Simulation summary

Q: What does HSE06 give for eta-Sn4Au in Ccce?
A: The E_form is 0.0 eV atom⁻¹.
In the lab, Sn4Au (Aea2) shows a formation enthalpy of -39.5 kJ/mol (by solution calorimetry).

Q: What does rVV10 give for β-ferrous sulfate?
A: The E_form is -1.3 eV atom⁻¹.
Experiment gives FeSO4 (Cmcm) a formation enthalpy of -928.85 kJ/mol (298 K).